Computed values

According to DFT-PBE, the (010) face of Ge₂BiSbTe₅ (Cm, monoclinic) (12.3 Å slab) has a valence band maximum below the vacuum level of 4.69 eV.
According to PBE+D3(BJ), the (112̄0) face of InGaSbBi (R3m, rhombohedral) (9.1 Å slab) has a valence band maximum below the vacuum level of 4.33 eV.
At the DFT (LDA) level, the (11-20) surface of K2PtC2 (P-3m1) (5.1 Å film) shows a valence band maximum below the vacuum level of 1.27 eV.
At the PBE+SOC level, a sheet of MoSeTe (P-3m1) (3 layers) (remark: doubtful) shows a valence band maximum below the vacuum level of 4.21 eV.
At the DFT-PBE level, the (112̄0) face of CdBe₃S₂Te₂ (R3m, rhombohedral) (3.9 Å slab) shows a valence band maximum below the vacuum level of 5.94 eV.
At the DFT-PBE level, the (110) face of Al₂GaScN₄ (P4mm, tetragonal) (10.7 Å slab) shows a valence band maximum below the vacuum level of 4.09 eV.
At the DFT-PBEsol level, a (110) surface slab of SnPbTe₂ (t_film ≈ 10 Å, surface ∥ parent {100}_cubic) shows a valence band maximum below the vacuum level of 4.07 eV.
According to DFT-PBE, a freestanding sheet of In₄ICl₃ (remark: doubtful) has a valence band maximum below the vacuum level of 4.80 eV.
At the r²SCAN+rVV10 level, a freestanding sheet of GaTe (R3m, rhombohedral) (layer count 1) shows a valence band maximum below the vacuum level of 5.58 eV. In experiments on GaTe (C2/m), the ionisation energy is 4.95 eV.
According to DFT (LDA), a freestanding sheet of ZrS₂ (P3̄m1, trigonal) (2 ML) has a valence band maximum below the vacuum level of 6.46 eV. In experiments on ZrS2 (P-3m1), the ionisation energy is 6.9 eV (single crystal, (001) face, photoemission threshold).
At the r²SCAN+D3(BJ) level, a freestanding sheet of PbFCl-type BiOBr (3 ML) shows a valence band maximum below the vacuum level of 7.42 eV. Experiment gives BiOBr (P4/nmm) an ionisation energy of 5.94 eV (as-prepared powder, UPS).
At the PBE+D3(BJ) level, a freestanding sheet of Sn₂GeSe₆ (P3̄1m, trigonal) (layer count 1) shows a valence band maximum below the vacuum level of 5.82 eV.
At the WC level, a freestanding sheet of CoBr₂ shows a valence band maximum below the vacuum level of 5.82 eV.
According to DFT-PBE, the (100) face of AuNaO₂ (C2/m, monoclinic) (6.0 Å slab) has a valence band maximum below the vacuum level of 5.68 eV.
At the optB88-vdW level, the (100) face of GaLaBaO₄ (I4mm, tetragonal) (4.0 Å slab) shows a valence band maximum below the vacuum level of 4.26 eV.
At the DFT-PBEsol level, the (010) face of Al₆As₂PSb₃ (Cm, monoclinic) (12.5 Å slab) shows a valence band maximum below the vacuum level of 4.96 eV.
At the DFT-PBE level, the (112̄0) face of Al₄GaP₅ (R3m, rhombohedral) (5.8 Å slab) shows a valence band maximum below the vacuum level of 5.58 eV.
At the DFT (r2SCAN) level, the (001) face of rock salt YN (17.2 Å slab) shows a valence band maximum below the vacuum level of 3.34 eV.
At the DFT (LDA) level, the (112̄0) face of ZnMgSe₂ (P3m1, trigonal) (8.2 Å slab) shows a valence band maximum below the vacuum level of 6.30 eV.
At the DFT-PBE level, the (0001) face of low quartz (SiO₂) (16.4 Å slab) shows a valence band maximum below the vacuum level of 8.36 eV. Experimentally, SiO2 (amorphous) has an ionisation energy of 9.4 eV.
According to HSE06@PBE, the (010) face of AlGa₄As₅ (Cm, monoclinic) (4.0 Å slab) has a valence band maximum below the vacuum level of 5.69 eV.
According to DFT-PBEsol, the (100) face of Sr₂Li₂CTe (Pmn2₁, orthorhombic) (6.2 Å slab) has a valence band maximum below the vacuum level of 2.96 eV.
According to PBE0@PBE, the (11-20) surface of CdZnTe2 (P3m1) (8.8 Å film) has a valence band maximum below the vacuum level of 6.24 eV.
According to PBE+D3(BJ), the (112̄0) face of GaInNAs (R3m, rhombohedral) (7.4 Å slab) has a valence band maximum below the vacuum level of 4.58 eV.